Mg4ZnCdS6 in C2/m (at 10 GPa) was studied in r2SCAN meta-GGA, where its unit-cell edge length a equals 18.55 angstrom, its cell parameter along the b axis equals 3.578 angstrom, its c-axis length equals 6.209 angstrom, its density ρ equals 3.994 g/cm^3, its mean nearest-neighbour distance equals 2.513 angstrom and its d_min(Zn–first shell) equals 2.500 angstrom. Within WC, the strontium cadmium oxide SrCd5O6 in C2/m, no. 12 (remark: doubtful: it includes the strain energy of another functional's geometry) is found to have an enthalpy of formation of -1.35 eV per atom. When SO2 (Aea2) is measured, the volume is 18.45 Å³/atom (143 K, diffraction). Within PET-OMat-S+D3(BJ) (machine-learned potential), SO2 (sulphur dioxide) in Pmc2_1, no. 26 is found to have a volume per atom of 14.2 A^3/atom. BaMg2In2 intermetallic in I4/mmm, no. 139 (in the BaMg2Au2 lattice) was studied in HSE06 hybrid DFT, where its electronic density of states near the Fermi level (within about 0.2 eV) equals 0.530 states/eV per atom. Within PET-OMAD-S+D3(BJ) (machine-learned potential), Be2Hg4TeSe5 in Cm (-3% biaxial strain in the (001) plane) is found to have a volume per atom of 23.1 A^3/atom. VTaGe2Si2 in Amm2, no. 38 was studied in DFT (PBEsol) (remark: without LO-TO splitting), where its highest-frequency Γ mode without LO–TO splitting equals 331 cm⁻¹. 1T-niobium diselenide in P-3m1, no. 164 (at a pressure of 8 GPa) was studied in MN12-SX, where its electronic density of states near the Fermi level (within about 0.2 eV) equals 0.403 states/eV per atom and its average electron speed at the Fermi level equals 6.598 10⁵ m/s. ZnCd5Se2S2Te2 in Cm, no. 8 was studied in r2SCAN meta-GGA, where its calculated E_g equals 0.96 eV.